Calculated properties

Formula; Symmetry; System; Theory; Remark; Result; observed
rocksalt BaO; Fm-3m; -; WC; -; "ν_H 0.280; longitudinal wave speed c_L in a polycrystal 4.659 km s⁻¹; transverse elastic wave velocity in the polycrystal 2.574 km s⁻¹; Debye temperature derived from elastic moduli 309.6 K"; Poisson's ratio = 0.297 (isotropic average of measured elastic constants), longitudinal speed of sound = 4.489 km/s (rock salt, 280 K, adiabatic, Hill average of single-crystal constants, ultrasonic pulse), transverse speed of sound = 2.476 km/s (rock salt, 296 K, adiabatic, Hill average of single-crystal constants, ultrasonic pulse), Debye temperature = 291 K (NaCl structure, from elastic constants, from measured elastic constants)
α-W; -; -; LDA; -; volume 15 Å³ per atom; volume = 15.85 Å³/atom (diffraction)
GeTeO4; Cmmm; -; MACE-MPA-0 (machine-learned potential); without LO-TO splitting; highest Γ-point phonon frequency 617 cm^-1; -
LiBiHfTiO6; F-43m; at a pressure of 12 GPa; PET-OMat-S (machine-learned potential); -; volume 12 Å³ per atom; -